First-principles data

With the study of adsorption in HSE06+D4 (starting from r²SCAN+rVV10's structures), we obtain for a (1 1 0)-oriented surface of tetragonal silver gallium aluminum telluride (Ag2GaAlTe4) (space group #82) a HSE06-D4 adsorption energy of CO of -0.42 eV.
Calculations on tetragonal beryllium zinc tin arsenide (BeZnSn2As4) (space group #82) with r²SCAN+rVV10 yield a magnetic moment per atom of 0.0 μB per atom.
With r²SCAN+rVV10, we obtain for NaAsF6 (space group Fm-3m) an E_form of -2.6 eV atom⁻¹.
With r²SCAN, we obtain for a (10-12)-oriented surface of hexagonal lanthanum palladium phosphide (LaPdP) (space group #194) a ΔE_ads of undissociated H2S at the r²SCAN level of -0.83 eV.
Calculations on the (0001) surface of BaCu4P2 (space group R-3m) with r²SCAN yield a surface energy σ of 0.9 J m⁻².
Calculations on a tetragonal Zr-Cu-Al compound ZrCuAl2(1 1 1) slab (space group #123) with r²SCAN yield a work function φ of 3.9 eV.
With r²SCAN, we obtain for monoclinic Ba-Pt-In compound BaPt2In3 (space group #12) a calculated band gap of 0.0 eV.
With r²SCAN, we obtain for FeP4 (space group C2221) a density of 4.24 g cm⁻³, a decomposition energy (negative if stable) of 27 meV per atom and an E_coh of 3.97 eV atom⁻¹. Experiment gives it a density of 4.22 g/cm³ (orthorhombic high-pressure (p), 298 K, X-ray density).
With r²SCANh, we obtain for orthorhombic gallium aluminum molybdenum oxide (Ga15AlMo8O48) (space group #42) a magnetic moment per atom of 0.0 μB per atom.
With r²SCAN, we obtain for orthorhombic Gd-Pd compound GdPd (space group #63) an incompressibility of 85 GPa.
Calculations on Zr3Pt3Sb4 (space group I-43d) with HSE06 yield a calculated smallest direct gap of 1.37 eV.
Calculations on tetragonal Cd2SnSiAs4 (space group #82) with G₀W₀@r²SCAN (with r²SCAN's spin-orbit coupling added) yield a calculated Eg^dir (G0W0+SOC) of 0.83 eV and a calculated difference between the direct and fundamental band gaps (G0W0+SOC) of 0.00 eV.
Calculations on tetragonal strontium zinc tungstate (space group #87) with HSE06 yield an E_form of -2.5 eV atom⁻¹.
Calculations on Cs8CoAu8I16Br7 (space group P1) with r²SCAN+rVV10 yield an E_form of -0.8 eV atom⁻¹.
With an optimally tuned hybrid (PBE-based, with a spin-orbit correction), we obtain for KSb2Se4 (space group P-1) a calculated Eg^dir − Eg (optimally tuned hybrid) of 0.30 eV.
With PBEsol ΔSCF, scaled to measurement, we obtain for Ca3Ga2Si3O12 garnet an estimated position of the lowest-energy 4f–5d absorption of trivalent cerium of 2.71 eV.
Calculations on a rock salt tin monoarsenide(2 1 0) slab with r²SCAN yield a surface energy σ of 0.5 J m⁻².
With HSE06, we obtain for orthorhombic potassium praseodymium silver sulfide (KPr2AgS4) (space group #63) (remark: 4f levels left out) a calculated smallest direct gap of 2.21 eV.
Calculations on a (10-10)-oriented surface of hexagonal calcium nickel phosphide (Ca2Ni6P3) (space group #189) with r²SCAN (remark: on (10−10), C next to Ca, H to Ni) yield an energy barrier for CH4 dissociation from the molecularly adsorbed state (r²SCAN) of 1.34 eV, a r2SCAN activation energy for CH4 dissociation from the gas phase of 1.111 eV, a CH4 dissociated-state energy with the fragments next to each other (r2SCAN meta-GGA) of 1.07 eV and an ETS(CH4 dissociation, r²SCAN) of 1.11 eV.
Calculations on Ge8Te7Se (space group R3m) with r²SCAN yield an ε∞ (r2SCAN) of 34.89.
With r²SCAN, we obtain for monoclinic scandium titanium germanide (Sc2Ti3Ge4) (space group #14) a magnetic moment per atom of 0.2 μB per atom.
With HSE06, we obtain for delafossite copper aluminum dioxide (space group #166) a calculated band gap of 3.5 eV.
With r²SCAN, we obtain for cubic yttrium gold antimonide (Y3Au3Sb4) (space group #220) a density of 9.18 g cm⁻³, a decomposition energy (negative if stable) of -44 meV per atom and an E_coh of 4.21 eV atom⁻¹. When Y3Au3Sb4 (I-43d) is measured, the density is 9.35 g/cm³ (directly measured density).
With HSE06+D3, we obtain for tetragonal Zn2GeS4 (space group #121) an E_form of -0.7 eV atom⁻¹.